Calculated properties

We ran HSEsol on Pb3SSe2 in C2/m (+3.6% biaxial strain in the (001) plane) and found that its theoretical band gap is 0.43 eV.
We ran LDA on RbInTe2 in I4/mcm and found that its volume is 33.6 Å³/atom.
We ran SevenNet-l3i5+D3(BJ) (machine-learned potential) on Cd2SSe in R3m, rhombohedral and found that its volume is 27.0 Å³/atom.
We ran PBE+D3(BJ) on HfSn3S8 in P2/m, monoclinic (on the lattice of HfSn3Se8) and found that its mean distance to the nearest neighbour is 2.610 Å and its mean distance from the S site to its 3 nearest neighbours is 2.622 Å.
We ran PBE on Cs2ClBr in Fm-3m (remark: doubtful: it includes the strain energy of another functional's geometry) and found that its energy of formation is -1.89 eV/atom.
We ran PBE on Ba2CaHf3O9 in Amm2, orthorhombic (remark: doubtful) and found that its energy of formation is -3.27 eV/atom.
When PdNiGe2 in Pmn21, orthorhombic (-2.4% uniaxial strain along [010]) is calculated with PBEsol, the longest distance from Ge to its first shell of neighbours is 2.877 Å and the mean transverse strain is 0.954 %.
When CdI2-type iron(II) bromide (-1% uniaxial strain along [11-20]) is calculated with rev-vdW-DF2, the lattice constant a is 3.672 Å, the lattice constant c is 6.230 Å, the density is 4.955 g/cm³, the mean distance to the nearest neighbour is 2.596 Å, the shortest distance from Fe to its first shell of neighbours is 2.596 Å and the longest distance from Fe to its first shell of neighbours is 2.606 Å. In the lab, unstrained FeBr2 (CdI2 type, P-3m1) shows a = 3.74, c = 6.17 Å. In the lab, unstrained FeBr2 (P-3m1) shows a density of 4.636 g/cm³ (298 K).
We ran r²SCAN on rocksalt hafnium nitride and found that its lattice constant a is 4.511 Å, its density is 13.93 g/cm³, its mean distance to the nearest neighbour is 2.256 Å, its shortest distance from Hf to its first shell of neighbours is 2.256 Å and its longest distance from Hf to its first shell of neighbours is 2.256 Å. Experiment gives it a = 4.52 Å (experimental value quoted from Structure Reports) and a density of 14 g/cm³ (theoretical density).
When Zr2WTiSi4 in Pm, monoclinic (-1.6% uniaxial strain along [100]) is calculated with vdW-DF-C09, the density of states within about 0.2 eV of the Fermi level is 0.554 states/eV per atom.
When Nb3W2Mo in P3m1, trigonal (-0.8% uniaxial strain along [11-20]) is calculated with PET-OMat-S (machine-learned potential), the volume is 17.0 Å³/atom.
We ran PBEsol on L10 PdFe and found that its density of states within about 0.2 eV of the Fermi level is 0.637 states/eV per atom, its mean Fermi velocity is 4.728 10⁵ m/s, its spin polarisation near the Fermi level is -57.43 % and its largest spin moment on one atom is 2.890 μB. As measured, PdFe (P4/mmm) has an ordered moment of 3.01 μB (for Fe, extrapolated from room temperature to 0 K, by neutron diffraction).